Simulation summary

[DFT (PBEsol)] NbS2, sheet, +1% biaxial strain in its plane: density of states at the Fermi level = 0.909 states/eV per atom, energy relative to the unstrained cell = 2.694 meV/atom, mean in-plane stress, positive in tension = 1.450 N/m
[DFT-LDA] TiSSe (space group P-3m1), in the MoSSe lattice: density of states at the Fermi level = 0.449 states/eV per atom
[PBE+D3(BJ)] TiSiS2 (space group Pmm2), under uniaxial strain of +1% in the [100] direction: density of states at the Fermi level = 0.191 states/eV per atom, mean Fermi velocity = 4.314 10⁵ m/s, energy relative to the unstrained cell = 0.649 meV/atom, uniaxial stress, positive in tension = 1.202 GPa
[DFT (PBEsol)] In2PSb (space group R3m): density of states at the Fermi level = 0.049 states/eV per atom
[DFT-LDA] Mg3Al4 (space group C2/m), -1% biaxial strain parallel to (001): density of states at the Fermi level = 0.393 states/eV per atom, energy relative to the unstrained cell = 1.296 meV/atom, mean in-plane stress, positive in tension = -1.297 GPa
[DFT (PBEsol)] δ-TiN, under uniaxial strain of -2% in the [001] direction: density of states at the Fermi level = 0.395 states/eV per atom, mean Fermi velocity = 7.432 10⁵ m/s, energy relative to the unstrained cell = 7.867 meV/atom, uniaxial stress, positive in tension = -13.86 GPa
[LAK] rock-salt HfN (space group Fm-3m): density of states at the Fermi level = 0.305 states/eV per atom, mean Fermi velocity = 10.95 10⁵ m/s, shear modulus (Hill average) = 162.7 GPa, Young's modulus (Hill average) = 408.6 GPa, elastic constant C11 = 596.8 GPa, elastic constant C12 = 119.7 GPa; vs observed: shear modulus 141 GPa (isotropic average), Young's modulus 420 GPa (ceramic, 298 K, 5% porosity), C11 679 GPa (rock salt), C12 119 GPa (rock salt)
[r²SCAN+rVV10] TaMoS2Se2 (space group P3m1): density of states at the Fermi level = 0.466 states/eV per atom
[DFT (PBE)] CSi2 (space group C2/m): density of states at the Fermi level = 0.196 states/eV per atom
[DFT (PBEsol)] ZrWSi4 (space group F222), on the lattice of TiWSi4: density of states at the Fermi level = 0.288 states/eV per atom
[DFT (r2SCAN)] AgCuAl2 (space group P2/m), -2.4% biaxial strain parallel to (001): density of states at the Fermi level = 0.295 states/eV per atom, mean Fermi velocity = 8.921 10⁵ m/s, energy relative to the unstrained cell = 7.649 meV/atom, mean in-plane stress, positive in tension = -3.128 GPa
[RPBE] Li2PdIn (space group F-43m), -1% uniaxial strain along [111]: density of states at the Fermi level = 0.390 states/eV per atom, mean Fermi velocity = 8.630 10⁵ m/s, energy relative to the unstrained cell = 0.452 meV/atom, uniaxial stress, positive in tension = -0.891 GPa
[DFT (PBEsol)] Ta2MoHg (space group Fm-3m), 8 GPa (remark: doubtful): density of states at the Fermi level = 0.259 states/eV per atom, mean Fermi velocity = 2.451 10⁵ m/s
[SCAN] antiperovskite Fe3NiN, 3 GPa: density of states at the Fermi level = 0.683 states/eV per atom, spin polarisation near the Fermi level = -71.71 %, largest spin moment on one atom = 2.619 μB
[r²SCAN+SOC] HfTa (space group Cmmm): density of states at the Fermi level = 1.597 states/eV per atom, mean Fermi velocity = 4.050 10⁵ m/s
[DFT (PBE)] fcc Rh: density of states at the Fermi level = 1.323 states/eV per atom, mean Fermi velocity = 6.004 10⁵ m/s, shear modulus (Hill average) = 153.5 GPa, Young's modulus (Hill average) = 384.1 GPa, elastic constant C11 = 411.4 GPa, elastic constant C12 = 180.4 GPa; vs observed: shear modulus 154.2 GPa (single crystal, Voigt average of elastic constants measured at room temperature), Young's modulus 379 GPa (293 K, low reliability), C11 413 GPa (single crystal), C12 194 GPa (single crystal)
[DFT (PBEsol)] Sr2TaTiO6 (space group Fm-3m): density of states at the Fermi level = 0.207 states/eV per atom
[DFT (PBEsol)] Ti (space group Fm-3m): density of states at the Fermi level = 1.653 states/eV per atom, mean Fermi velocity = 3.591 10⁵ m/s, energy relative to the P6/mmm structure = 70.26 meV/atom
[DFT (PBE)] WTaGeSi3 (space group P4mm), [100], [001] shear strain component = +6.75%: density of states at the Fermi level = 0.225 states/eV per atom
[RPBE] HfZr3N4 (space group P4/mmm), +2.4% biaxial strain parallel to (001): density of states at the Fermi level = 0.321 states/eV per atom
[DFT (PBEsol)] TaN (space group P63/mmc): density of states at the Fermi level = 0.279 states/eV per atom, mean Fermi velocity = 4.551 10⁵ m/s, energy relative to the P-62m structure = 212.1 meV/atom
[WC] TiNb (space group Pm-3m): density of states at the Fermi level = 1.947 states/eV per atom, energy relative to the Pmmn structure = -28.65 meV/atom
[DFT (PBE)] ZrTiSi2 (space group Pmc2_1) (remark: doubtful): density of states at the Fermi level = 0.275 states/eV per atom
[DFT (r2SCAN)] Al4C2Sn (space group R3m): density of states at the Fermi level = 0.205 states/eV per atom